First-principles data

[HSEsol] CuSrF4 (space group #140): average volume per atom = 13.8 Å3/atom [observed: volume 14.16 Å³/atom (diffraction)]
[r²SCAN+D3(BJ)-ATM] BiLaRbKSe4 (space group #10): ε_∞ (isotropic average) = 6.130, static refractive index n(0) averaged over directions = 2.476
[hybrid DFT (HSE06)] alpha-Ti (space group #194), -1% uniaxial strain along [11-20]: average volume per atom = 17.1 Å3/atom [observed: unstrained Ti (P63/mmc): volume 17.64 Å³/atom (diffraction)]
[DFT (r2SCAN)] NbHfAsP (space group #187), on the lattice of HfZrAsP: calculated band gap = 0.00 eV